DFT results

MACE-MPA-0 (machine-learned potential) gives Ca2AuAl7 in No. 115 (remark: without LO-TO splitting) a highest-frequency Γ mode without LO–TO splitting of 354 cm-1.
r2SCAN gives TiTa2W in No. 123 (remark: without LO-TO splitting) a highest-frequency Γ mode without LO–TO splitting of 236 cm-1.
r2SCAN predicts that CsCu2BiCl6 in No. 148 (under 0.5 GPa pressure) (remark: without LO-TO splitting) has a highest-frequency Γ mode without LO–TO splitting of 274 cm-1.
HSE06 predicts that Ti3AlB in No. 221 (remark: without LO-TO splitting) has a highest-frequency Γ mode without LO–TO splitting of 739 cm-1.
HSE06 predicts that blue gold (AuIn2) (uniaxial strain ∥ [110]: +1.5%, transverse dimensions constant) (remark: without LO-TO splitting) has a highest-frequency Γ mode without LO–TO splitting of 115 cm-1.
In the lab, Sn0.25Pb0.75Te (alloy, Fm-3m) shows a highest zone-centre phonon of 35.7 cm⁻¹ (film, 300 K, infrared reflectivity). GAM gives Pb3SnTe4 in C2/m (remark: without LO-TO splitting) a highest-frequency Γ mode without LO–TO splitting of 94 cm-1.
SevenNet-l3i5 (machine-learned potential) predicts that FeB-type TiSi in Pnma (remark: without LO-TO splitting) has a highest-frequency Γ mode without LO–TO splitting of 438 cm-1.
PBEsol predicts that CsScSeTe in R3m (remark: without LO-TO splitting) has a highest-frequency Γ mode without LO–TO splitting of 250 cm-1.